When Al₃B₃N₅As [Cm, monoclinic] is calculated with HSE06@PBE, the calculated direct gap Eg,dir is 1.867 eV. When TaSbS5 [I4mm] is calculated with PBE, the average volume per atom is 34.6 A^3/atom. We ran r2SCAN+rVV10 on Sn₄O₅ [I4/m, tetragonal] and found that its near-Fermi-level density of states (DOS, window half-width ≈ 0.2 eV) is 0.397 states/eV per atom. We ran HSE06@PBE on Zn₂InAl₃O₈ [Cm, monoclinic] (+1% uniaxial strain along [100]) and found that its calculated energy band gap is 3.90 eV. We ran TPSS on MgAl₄GeN₆ [Cm, monoclinic] (on the lattice of MgAl4ZrN6) and found that its calculated energy band gap is 2.72 eV. We ran PBEsol on ordered TaAs₀.₅P₀.₅ [Imm2, orthorhombic] (-1% biaxial strain in the (001) plane) and found that its near-Fermi-level density of states (DOS, window half-width ≈ 0.2 eV) is 0.136 states/eV per atom, its strain energy per atom is 3.963 meV/atom and its ⟨σ∥⟩ (tension positive) is -3.846 GPa. We ran HSE06 on KLaHf₂O₆ [Pmm2, orthorhombic] and found that its calculated direct gap Eg,dir is 5.394 eV. When Ta₄HfNbC₂N₄ [P3m1, trigonal] is calculated with PBEsol (remark: doubtful: it includes the strain energy of another functional's geometry), the enthalpy of formation is -0.98 eV atom⁻¹. When CsCl-type RbCl (-1.2% biaxial strain in the (110) plane) is calculated with RPBE, the calculated energy band gap is 4.62 eV. Experiment gives unstrained RbCl (Fm-3m) a band gap of 8.29 eV. We ran vdW-DF2 on ordered Sn₀.₅Ge₀.₂₅Si₀.₂₅ [P4̄m2, tetragonal] and found that its lowest zone-center optical phonon frequency (negative if imaginary) is 54.40 cm⁻¹. When an atomically thin sheet of Sc₂Se₂Te (+2.4% biaxial strain in its plane) is calculated with HSEsol, the valence band maximum below the vacuum level is 6.39 eV. We ran RPBE on HfNbC₂ [P4/mmm, tetragonal] and found that its enthalpy of formation is -0.82 eV atom⁻¹. When Ta3Nb3Ga2 [Pmm2] (-2% uniaxial strain along [100]) is calculated with PBEsol, the average volume per atom is 16.7 A^3/atom. When alpha-quartz SiO₂ (at 1.5 GPa) is calculated with PBE0+D4, the calculated energy band gap is 8.55 eV. When SiO2 (quartz, P3121) at ambient pressure is measured, the band gap is 9.0 eV (approximate). When AlTaO₄ [P2/c, monoclinic] is calculated with SevenNet-0 (machine-learned potential), the average volume per atom is 10.3 A^3/atom. In experiments on AlTaO4 (C2/m), the volume is 11.73 Å³/atom (diffraction). We ran PBEsol on Ti₂Si₃C₃Sn₂ [P3m1, trigonal] and found that its magnetization M is 0.07 μ_B/atom. When an atomically thin sheet of SnO₂ is calculated with r²SCAN, the average in-plane Young's modulus of the sheet is 135.0 N/m. When Ga₅ScN₆ [R3, rhombohedral] (on the lattice of Ga5AlN6) is calculated with PBEsol, the electron effective mass m* is 0.23 mₑ. When ordered Cd₀.₅Zn₀.₅O [P4mm, tetragonal] (on the lattice of CdSnO2) is calculated with rVV10, the mean nearest-neighbour distance is 2.145 Å and the avg. NN distance at the Zn site (4 neighbors) is 2.096 Å. When CoSi [P6₃/mmc, hexagonal] is calculated with LDA, the near-Fermi-level density of states (DOS, window half-width ≈ 0.2 eV) is 0.838 states/eV per atom. When CaPb₂Sb₂ [I4/mmm, tetragonal] (at 4 GPa) is calculated with PBEsol, the cell length a is 4.337 Å, the unit cell dimension c is 15.45 Å, the mass density is 7.975 g/cm³, the mean nearest-neighbour distance is 3.023 Å and the avg. NN distance at the Pb site (8 neighbors) is 3.173 Å. We ran AM05 on Mg2SnSiO6 [Cm] and found that its polycrystalline shear modulus in the Voigt-Reuss-Hill approximation is 41.27 GPa, its Young's modulus (Voigt–Reuss–Hill average) is 106.1 GPa, its polycrystalline Poisson's ratio ν (Hill average) is 0.285, its aggregate compressional wave velocity VP is 5.814 km/s and its transverse elastic wave velocity in the polycrystal is 3.189 km/s. When TaWMo2P4 [Amm2] (-1% biaxial strain in the (001) plane) is calculated with r²SCAN, the near-Fermi-level density of states (DOS, window half-width ≈ 0.2 eV) is 0.450 states/eV per atom, the strain energy per atom is 4.511 meV/atom and the ⟨σ∥⟩ (tension positive) is -4.810 GPa. When ScCu₃In₂O₆ [C2/m, monoclinic] is calculated with MACE-MPA-0 (machine-learned potential), the lowest zone-center optical phonon frequency (negative if imaginary) is 73.18 cm⁻¹. We ran PBEsol on an atomically thin sheet of ZrSeTe (+0.8% uniaxial strain in its plane, at right angles to a shortest lattice vector) and found that its near-Fermi-level density of states (DOS, window half-width ≈ 0.2 eV) is 0.266 states/eV per atom, its strain energy per atom is 0.144 meV/atom and its uniaxial stress as force per unit width (positive for tension) is 0.315 N/m. When Ag [Im-3m] is calculated with revPBE+SOC, the near-Fermi-level density of states (DOS, window half-width ≈ 0.2 eV) is 0.281 states/eV per atom and the average band velocity magnitude at EF is 13.80 10⁵ m/s. When Au₃Ge [Fm3̄m, cubic] (at 15 GPa) is calculated with LDA, the near-Fermi-level density of states (DOS, window half-width ≈ 0.2 eV) is 0.159 states/eV per atom and the average band velocity magnitude at EF is 13.23 10⁵ m/s. We ran SevenNet-0 (machine-learned potential) on In₆P₅As [C222, orthorhombic] (+2.4% biaxial strain in the (001) plane) and found that its strain energy per atom is 8.051 meV/atom and its ⟨σ∥⟩ (tension positive) is 1.909 GPa. When Bi₅SbSe₄Te₅ [Cm, monoclinic] (-2.4% biaxial strain in the (001) plane) is calculated with HSE06@PBE, the calculated direct gap Eg,dir is 0.502 eV. We ran AM05 on NaLaZr₂O₆ [Imm2, orthorhombic] and found that its calculated energy band gap is 3.71 eV. We ran r2SCAN+rVV10 on MgLu2Al [Fm-3m] and found that its near-Fermi-level density of states (DOS, window half-width ≈ 0.2 eV) is 0.503 states/eV per atom, its average band velocity magnitude at EF is 4.936 10⁵ m/s, its polycrystalline shear modulus in the Voigt-Reuss-Hill approximation is 42.95 GPa, its Young's modulus (Voigt–Reuss–Hill average) is 105.2 GPa, its C11 is 88.19 GPa and its C12 is 51.22 GPa. We ran r²SCAN on LaIr₃Ge₂ [P6/mmm, hexagonal] (+1.5% uniaxial strain along [1-100]) and found that its average volume per atom is 17.8 A^3/atom.